Computed values

Q: What does MS-B86bl give for TiCoMo (Imma, no. 74)?
A: The volume is 14.4 Å³/atom.

Task: estimate the PBEsol result for MoRh6Ga (P4/mmm).
Answer: volume 13.7 Å³/atom

Task: estimate the BEEF-vdW result for Pt<sub>2</sub>Cu<sub>5</sub>Ni (I4/mmm, no. 139) (+2% biaxial strain in the (100) plane).
Answer: volume 13.4 Å³/atom

Task: estimate the r2SCAN result for YScO<sub>3</sub> (R3c, no. 161).
Answer: volume 12.8 Å³/atom

Task: estimate the PET-OMat-S (machine-learned potential) result for Ga4In2N4SbP (Cm).
Answer: volume 16.7 Å³/atom

Q: What does r2SCAN give for Ga (Cmcm, no. 63) (at 6 GPa)?
A: The volume is 16.8 Å³/atom.
When Ga (Cmcm) at ambient pressure is measured, the volume is 18.68 Å³/atom (257 K, diffraction).

Task: estimate the HSE06 result for Ti<sub>4</sub>IrCu<sub>3</sub> (P4mm, no. 99).
Answer: volume 14.5 Å³/atom

Q: What does PET-OMAD-S (machine-learned potential) give for alpha-cristobalite SiO2 (P43212)?
A: The volume is 14.8 Å³/atom.
As measured, SiO2 (P43212) has a volume of 14.40 Å³/atom (338 K, diffraction).

Task: estimate the PET-OMat-S (machine-learned potential) result for In<sub>2</sub>AlGaAs<sub>2</sub>Sb<sub>2</sub> (Pm, no. 6).
Answer: volume 29.7 Å³/atom

Q: What does r2SCAN give for Rb2HfCl2I4 (C2/m) (-0.5% uniaxial strain along [100])?
A: The volume is 38.5 Å³/atom.

Q: What does r2SCAN give for ZnInGaS<sub>4</sub> (I-4, no. 82)?
A: The volume is 22.5 Å³/atom.

Task: estimate the SevenNet-0 (machine-learned potential) result for Cd<sub>3</sub>Hg<sub>2</sub>SeTe<sub>4</sub> (R3m, no. 160) (-1.6% biaxial strain in the (10-10) plane).
Answer: volume 34.9 Å³/atom

Q: What does HISS+SOC give for ordered Hg<sub>0.25</sub>Zn<sub>0.75</sub>Te (Amm2, no. 38)?
A: The volume is 29.9 Å³/atom.

Task: estimate the GFN1-xTB (tight binding) result for hcp Ir (P63/mmc) (+3.6% biaxial strain in the (11-20) plane) (remark: doubtful).
Answer: volume 15.9 Å³/atom
Experiment gives unstrained Ir (Fm-3m) a volume of 14.15 Å³/atom (diffraction).

Task: estimate the SCAN0 result for Sr2AlVO6 (Fm-3m).
Answer: volume 10.7 Å³/atom

Q: What does MACE-MPA-0 (machine-learned potential) give for V<sub>8</sub>CrW<sub>3</sub> (C2/m, no. 12)?
A: The volume is 14.1 Å³/atom.

Q: What does r2SCAN give for Mg2PbSiP4 (I-4)?
A: The volume is 23.6 Å³/atom.

Q: What does PBEsol give for Ge<sub>2</sub>Si (I4<sub>1</sub>/amd, no. 141)?
A: The volume is 21.7 Å³/atom.

Task: estimate the HSE12 result for Na<sub>2</sub>TeBr<sub>3</sub>Cl<sub>3</sub> (Cm, no. 8).
Answer: volume 32.2 Å³/atom

Task: estimate the r2SCAN+D3(BJ)-ATM result for cubic BAs (F-43m, no. 216) (-3% uniaxial strain along [001]).
Answer: volume 13.3 Å³/atom
As measured, unstrained BAs (F-43m) has a volume of 13.63 Å³/atom (diffraction).

Task: estimate the HISS result for Hf2GaC (R-3m) (+0.75% uniaxial strain along [11-20]).
Answer: volume 16.2 Å³/atom

Q: What does PET-OMAD-S (machine-learned potential) give for Zr<sub>6</sub>PtAl<sub>2</sub> (P-62m, no. 189)?
A: The volume is 20.4 Å³/atom.

Q: What does PET-OMat-S (machine-learned potential) give for Li3CeBi2 (P-3m1) (-0.75% biaxial strain in the (10-10) plane)?
A: The volume is 23.9 Å³/atom.
Experiment gives unstrained Li3CeBi2 (P-3m1) a volume of 23.63 Å³/atom (200 K, diffraction).

Task: estimate the rMS-RPBEl result for NbMoPd (P4/nmm, no. 129).
Answer: volume 16.1 Å³/atom